Simulation summary

DFT-r2SCAN run on R-niobium pentoxide (No. 12), (001) plane strained biaxially by +2% (remark: doubtful: the result may owe much to the strain of another method's geometry) finished: calculated direct band gap = 3.206 eV [measured: unstrained Nb2O5 (orthorhombic, Pbam): band gap 3.5 eV]
HSE06@PBE run on ZnN2H4Se (No. 4), same cell size and shape as ZnN2H4Te finished: calculated direct band gap = 3.229 eV
HSE06@PBE run on calcium carbide-III finished: calculated direct band gap = 4.160 eV
DFT-HSE06 run on zircon-type scandium phosphate, (001) plane strained biaxially by -0.5% finished: calculated direct band gap = 7.100 eV
HSE06@PBE run on tin selenide, ultrathin sheet, under an in-plane biaxial strain of +2.4% finished: calculated direct band gap = 1.504 eV
rev-vdW-DF2 run on Si3H (No. 164), (0001) plane strained biaxially by -2% finished: calculated direct band gap = 1.666 eV
HSE06@PBE run on hafnium zirconium oxide HfZr3O8 (No. 38) finished: calculated direct band gap = 6.271 eV
GFN1-xTB (tight binding) run on ZrSi5C6 (No. 157) finished: calculated direct band gap = 1.353 eV
LAK run on magnesium cadmium telluride MgCd3Te4 (No. 156) finished: calculated direct band gap = 1.605 eV
GW (G₀W₀@PBE) run on indium niobate (No. 115) finished: calculated direct band gap = 3.393 eV
DFT-PBEsol run on yttrium aluminum nitride YAlN2 (No. 156) finished: calculated direct band gap = 2.395 eV
HSE06@PBE run on As4S3Se3, ultrathin sheet, under an in-plane biaxial strain of +2% finished: calculated direct band gap = 1.560 eV
DFT-HSE06 run on RbCsGe2Cl6 (No. 6), under uniaxial strain of +1.6% in the [100] direction, other dimensions fixed finished: calculated direct band gap = 4.712 eV
GW (G₀W₀@PBE) run on aluminum tantalate (No. 119) finished: calculated direct band gap = 4.215 eV
DFT-PBEsol run on Hf3ZrO8 (I-42m), on the lattice of Hf3TiO8 finished: calculated direct band gap = 4.420 eV
PBE+D3(BJ) run on Ga6In2Se5S3 (No. 156), +1.6% uniaxial deformation along [11-20] finished: calculated direct band gap = 0.641 eV
GW (G₀W₀@PBE) run on HfSSe (No. 156) finished: calculated direct band gap = 2.425 eV
DFT-PBE run on SnGeTe2 (C2/m), +1.5% biaxial strain in the (100) plane (remark: doubtful: the gap is so narrow that the bands may be crossed or inverted) finished: calculated direct band gap = 0.297 eV
DFT-PBE run on cadmium mercury zinc telluride CdHgZnTe3 (No. 156) (remark: doubtful: the gap is so narrow that the bands may be crossed or inverted) finished: calculated direct band gap = 0.067 eV
GFN1-xTB (tight binding) run on hafnium titanium oxide HfTi3O8 (No. 8), (100) plane strained biaxially by -2% finished: calculated direct band gap = 1.932 eV
GW (G₀W₀@PBEsol) run on In2SeS (No. 31) finished: calculated direct band gap = 1.877 eV
PBE0 run on barium titanium tin oxide Ba3Ti2SnO9 (No. 123) finished: calculated direct band gap = 4.082 eV
HSE06@PBE run on AlRbSiO4 (No. 173) finished: calculated direct band gap = 6.453 eV
DFT-HSE06 run on ε-iron monosilicide (No. 198), (111) plane strained biaxially by -1% (remark: doubtful: the step to a band edge, which was taken from another method's bands, may not hold here) finished: calculated direct band gap = 1.419 eV [measured: unstrained FeSi (cubic FeSi (B20), P213): smallest direct gap 0.07 eV (single crystal, 7 K, spectroscopic ellipsometry)]
GW (G₀W₀@PBE) run on tetragonal barium titanate (No. 99), at 8 GPa finished: calculated direct band gap = 3.398 eV [measured: BaTiO3 (tetragonal, P4mm) at ambient pressure: smallest direct gap 3.05 eV (single crystal, 298 K, from k^2 extrapolation, optical absorption edge)]
r²SCANh run on ZrSnGe2Si2N8 (No. 6), +3% (010) biaxial strain, out-of-plane dimension fixed finished: calculated direct band gap = 2.459 eV
DFT-r2SCAN run on GeZr2TiO8 (No. 21) finished: calculated direct band gap = 3.467 eV
B3LYP run on Ti2HfSiO8 (No. 47), at 5 GPa finished: calculated direct band gap = 3.165 eV
DFT-r2SCAN run on copper cadmium titanium sulfide Cu2CdTiS4 (No. 121), (110) plane strained biaxially by -2.25% finished: calculated direct band gap = 0.975 eV
DFT (LDA) run on Sn4S7Se (R3m), -1.6% biaxial strain in the (10-10) plane finished: calculated direct band gap = 0.593 eV
DFT-HSE06 run on Al4SbAs3 (P-43m), +1.5% uniaxial strain along [001] finished: calculated direct band gap = 1.371 eV
HSE06@PBE run on magnesium cadmium zinc sulfide MgCd3Zn2S6 (No. 156), (0001) plane strained biaxially by -2% finished: calculated direct band gap = 2.379 eV